First-principles data

Task: estimate the PBEsol+D3(BJ) result for orthorhombic ordered Cs2AuSb0.5P0.5 in Amm2.
Answer: volume 34.1 Å³ per atom

Task: estimate the PBEsol result for trigonal BaSr2Te3 in P-3m1.
Answer: volume 38.0 Å³ per atom

Q: What does r²SCAN give for Li2Al2S3Se in C2?
A: The volume is 20.6 Å³ per atom.

Task: estimate the PET-OMat-S (machine-learned potential) result for orthorhombic EuMg2Au in Cmcm.
Answer: volume 25.0 Å³ per atom

Q: What does mBEEF give for MgPt2Ni in Cmmm?
A: The volume is 13.7 Å³ per atom.

Q: What does r2SCAN+rVV10+SOC give for rhombohedral BaBi2S4 in R-3m?
A: The volume is 27.7 Å³ per atom.

Q: What does EAM (force field) give for orthorhombic Zr2Co2Ag in Immm (remark: doubtful: it relaxed to a cell whose proportions differ from the given one's by over 8%)?
A: The volume is 16.8 Å³ per atom.

Task: estimate the mBEEF result for Cs2PdS2 in Immm.
Answer: volume 30.4 Å³ per atom

Task: estimate the HISS result for cubic ScRhNiIn in F-43m.
Answer: volume 15.7 Å³ per atom

Q: What does r²SCAN give for alpha-PbBiVO5 (under 5 GPa)?
A: The volume is 14.2 Å³ per atom.

Task: estimate the SevenNet-0 (machine-learned potential) result for rhombohedral CaBiO3 in R3 (under 10 GPa).
Answer: volume 13.9 Å³ per atom

Task: estimate the HSE06 result for orthorhombic Co4RuWSi4 in Cmmm.
Answer: volume 12.0 Å³ per atom

Q: What does SevenNet-0 (machine-learned potential) give for MgSnTe2 in R-3m (at 2 GPa)?
A: The volume is 28.4 Å³ per atom.

Q: What does r²SCAN give for tetragonal HgPbS2 in P-4m2 (under 1 GPa)?
A: The volume is 30.0 Å³ per atom.

Task: estimate the SevenNet-0 (machine-learned potential) result for tetragonal TiMo2Sb in P4_2/mmc.
Answer: volume 16.6 Å³ per atom

Q: What does MACE-MPA-0+D3(BJ) (machine-learned potential) give for alpha-Ge3N4?
A: The volume is 12.6 Å³ per atom.

Task: estimate the PBEsol result for cubic V3Fe in Pm-3n ((001) in-plane biaxial strain of -2.25%).
Answer: volume 11.7 Å³ per atom

Q: What does r²SCAN give for hexagonal RbLuO2 in P6_3/mmc?
A: The volume is 16.3 Å³ per atom.
In the lab, RbLuO2 (R-3m) shows a volume of 15.98 Å³/atom (diffraction).

Task: estimate the rev-vdW-DF2 result for Na2CaHfTe4 in P2/m (-1.6% biaxial strain in the (001) plane).
Answer: volume 29.5 Å³ per atom

Task: estimate the PET-MAD-S 1.6 (machine-learned potential) result for orthorhombic ZrCuGaAl in Pmmm.
Answer: volume 16.0 Å³ per atom

Q: What does MACE-MPA-0 (machine-learned potential) give for CoNi3Cu2Sn2 in Fmmm?
A: The volume is 13.3 Å³ per atom.

Q: What does SCAN give for Heusler TaCo2Al?
A: The volume is 12.8 Å³ per atom.

Task: estimate the r²SCAN result for Zn5S3Te2 in Imm2.
Answer: volume 22.8 Å³ per atom

Q: What does HSE06 give for tetragonal Rb2KPdCl2F4 in I4/m?
A: The volume is 23.0 Å³ per atom.

Q: What does HISS give for HfTi2 in P6/mmm?
A: The volume is 18.9 Å³ per atom.

Task: estimate the PET-OMat-S (machine-learned potential) result for orthorhombic NbRuRhPt in Pmmm.
Answer: volume 15.1 Å³ per atom

Q: What does HISS give for InGa5P5Sb in P3m1?
A: The volume is 22.1 Å³ per atom.

Q: What does r²SCAN give for hexagonal V3Zn4 in P6/mmm?
A: The volume is 14.2 Å³ per atom.

Q: What does PBEsol give for monoclinic Mg2Ge2PBiAs2 in C2?
A: The volume is 25.8 Å³ per atom.

Task: estimate the r²SCAN result for cubic NiCu in Pm-3m.
Answer: volume 10.9 Å³ per atom

Task: estimate the PBEsol result for tetragonal NaTaN2 in I-42d.
Answer: volume 15.6 Å³ per atom

Task: estimate the PBEsol result for tetragonal Hf2MoAu in P4/mmm.
Answer: volume 18.3 Å³ per atom